First-principles data

Formula; Symmetry; Case; Functional; Remark; Result; measured
LaCeBr₆; P-6; -; HSE06+D3(BJ); -; total magnetic moment per atom 0.1 μ_B/atom; -
Ta3Nb3Sb2; R32; 1 + 1 superlattice; PBEsol+SOC; -; average DOS within approximately ±0.4 eV of the Fermi level 0.529 states/eV per atom; -
HfTiH4; P4/nmm; 2 + 2 superlattice; MACE-MPA-0 (machine-learned potential); doubtful: it relaxed to a cell whose proportions differ from the given one's by over 8%; atomic volume 8 A^3/atom; -
FeB; Pnma; -; WC; -; "average DOS within approximately ±0.4 eV of the Fermi level 0.781 states/eV per atom; spin polarization near the Fermi level -65.12 %; largest atomic spin magnetic moment 1.168 Bohr magnetons"; ordered moment = 1.1 μB (for Fe, 4 K, magnetisation)